Calculated properties

Q: What does HSE06 give for trigonal ordered ZnS0.75Se0.25 [P3m1]?
A: The theoretical largest E_g near the Fermi energy is 3.024 eV and the theoretical occupied-unoccupied gap is 3.024 eV.

Task: estimate the PBE0 result for a substitutional P impurity at the O site (site 2 of 2) in layered Li2MnO3 [C2/m] (1 in 18).
Answer: theoretical largest E_g near the Fermi energy 2.430 eV, theoretical occupied-unoccupied gap 2.430 eV, cell spin magnetic moment 1 μB and largest on-site spin moment 3.069 μB
When undoped Li2MnO3 (C2/m) is measured, the optical gap is 2.03 eV (roughly, at an unstated temperature, from the optical absorption edge).

Q: What does GGA-PBEsol give for the neutral Bi vacancy in demicheleite-(I) (bismuth sulfoiodide) (24-atom cell)?
A: The theoretical largest E_g near the Fermi energy is 0.711 eV and the theoretical occupied-unoccupied gap is 0.087 eV.
In experiments on undoped BiSI (Pnma), the band gap is 1.59 eV.

Q: What does PBEsol+D3(BJ) give for neutral interstitial Li in hexagonal lithium peroxide [P63/mmc] (32-atom cell) (remark: doubtful)?
A: The theoretical largest E_g near the Fermi energy is 1.034 eV.
In experiments on undoped LiO (P63/mmc), the optical gap is 3.0 eV (powder, 295 K, UV/Vis diffuse reflectance).

Task: estimate the HSE06 result for the neutral Mg vacancy in a sheet of magnesium iodide (36-atom cell).
Answer: theoretical largest E_g near the Fermi energy 4.191 eV, cell spin magnetic moment 2 μB and largest on-site spin moment 0.145 μB

Q: What does HSE06 give for a substitutional O impurity at the F site in trigonal lithium hexafluoroferrate [P-31m] (16.7% O) (remark: doubtful)?
A: The theoretical largest E_g near the Fermi energy is 3.382 eV.

Task: estimate the GGA-PBE result for Cl substituting for Se in Cd3Se2Te [Cmc21] (1 in 12).
Answer: theoretical largest E_g near the Fermi energy 0.595 eV and theoretical occupied-unoccupied gap 0.000 eV

Q: What does GGA-PBEsol give for orthorhombic ordered Ga0.5Al0.5As0.75Sb0.25 [Pmm2]?
A: The theoretical largest E_g near the Fermi energy is 0.359 eV and the theoretical occupied-unoccupied gap is 0.359 eV.

Q: What does GGA-PBEsol give for Ti substituting for Sc (site 2 of 2) in YSc2In2N5 [I4mm] (25% Ti)?
A: The theoretical largest E_g near the Fermi energy is 0.574 eV and the theoretical occupied-unoccupied gap is 0.000 eV.

Task: estimate the HSE06@PBE result for alpha-quartz GeO2 [P3221].
Answer: theoretical largest E_g near the Fermi energy 5.048 eV and theoretical occupied-unoccupied gap 5.048 eV
As measured, it has a band gap of 6.6 eV (hexagonal, quartz type).

Task: estimate the r²SCAN result for a substitutional P impurity at the S site in rhombohedral chromium(III) sulfide [R-3] (1 in 18).
Answer: theoretical largest E_g near the Fermi energy 0.300 eV and theoretical occupied-unoccupied gap 0.300 eV
When undoped Cr2S3 (R-3) is measured, the band gap is 0.98 eV (powder, UV-Vis absorption).

Q: What does BLYP give for orthorhombic zinc telluride [Imm2] (under -3% of biaxial strain in the (110) plane)?
A: The theoretical largest E_g near the Fermi energy is 1.074 eV and the theoretical occupied-unoccupied gap is 1.074 eV.
In the lab, unstrained ZnTe (F-43m) shows a band gap of 2.26 eV (bulk).

Q: What does HSE06@PBE give for monoclinic ordered Ga0.6Al0.4P0.2As0.8 [Cm]?
A: The theoretical largest E_g near the Fermi energy is 1.811 eV and the theoretical occupied-unoccupied gap is 1.811 eV.

Task: estimate the r²SCAN result for a substitutional Cl impurity at the S site in tetragonal lanthanum copper oxysulfide [P4/nmm] (1 in 8).
Answer: theoretical largest E_g near the Fermi energy 1.466 eV and theoretical occupied-unoccupied gap 0.000 eV
Experimentally, undoped LaCuOS (tetragonal layered LaCuOS-type, P4/nmm) has a band gap of 3.14 eV (powder, optical absorption edge).

Q: What does WC give for a neutral Ta-on-Pb antisite in tetragonal AlO6Pb2Ta [P4/mmm] (30-atom cell)?
A: The theoretical largest E_g near the Fermi energy is 2.050 eV and the theoretical occupied-unoccupied gap is 0.000 eV.

Task: estimate the GGA-PBE result for Pb3ZrTi2O9 [P4mm].
Answer: theoretical largest E_g near the Fermi energy 1.654 eV and theoretical occupied-unoccupied gap 1.654 eV

Q: What does PBE0@PBE give for a substitutional Si impurity at the Ge site in cubic C5Ge3 [P-43m] (1 in 24)?
A: The theoretical largest E_g near the Fermi energy is 2.569 eV and the theoretical occupied-unoccupied gap is 2.569 eV.

Q: What does PBE0@PBE give for alpha-cristobalite SiO2 [P41212]?
A: The theoretical largest E_g near the Fermi energy is 8.168 eV and the theoretical occupied-unoccupied gap is 8.168 eV.
When SiO2 (phase not stated) is measured, the band gap is 9.0 eV (indirect).

Task: estimate the LDA result for a neutral O interstitial in cubic La2O3 [Ia-3] (40-atom cell).
Answer: theoretical largest E_g near the Fermi energy 3.256 eV and theoretical occupied-unoccupied gap 3.256 eV
In experiments on La2O3 (C-form, Ia-3), the optical gap is 5.6 eV (film, onset of strong absorption, UV absorption edge).

Q: What does HSE06 give for monoclinic AsClO4Y4 [P2/m]?
A: The theoretical largest E_g near the Fermi energy is 1.782 eV and the theoretical occupied-unoccupied gap is 1.782 eV.

Q: What does HSE06 give for a neutral Pb vacancy in ScPb2NbO6 [Amm2] (30-atom cell)?
A: The theoretical largest E_g near the Fermi energy is 2.007 eV and the theoretical occupied-unoccupied gap is 1.447 eV.
As measured, undoped ScPb2NbO6 (alloy, Pm-3m) has a band gap of 3.2 eV (optical absorption edge).

Q: What does GGA-PBE give for a neutral O vacancy (4-fold site) in HfO2 [Pca21] (24-atom cell)?
A: The theoretical largest E_g near the Fermi energy is 2.371 eV and the theoretical occupied-unoccupied gap is 1.470 eV.
In the lab, undoped HfO2 (phase not stated) shows a band gap of 5.68 eV (approximate value).

Q: What does HSE06 give for YPtSb [F-43m]?
A: The theoretical largest E_g near the Fermi energy is 0.695 eV and the theoretical occupied-unoccupied gap is 0.695 eV.
Experimentally, it has a band gap of 0.16 eV (high-temperature resistivity).

Q: What does SCAN give for a neutral O interstitial in Al2CS [R3m] (28-atom cell)?
A: The theoretical largest E_g near the Fermi energy is 1.181 eV and the theoretical occupied-unoccupied gap is 1.181 eV.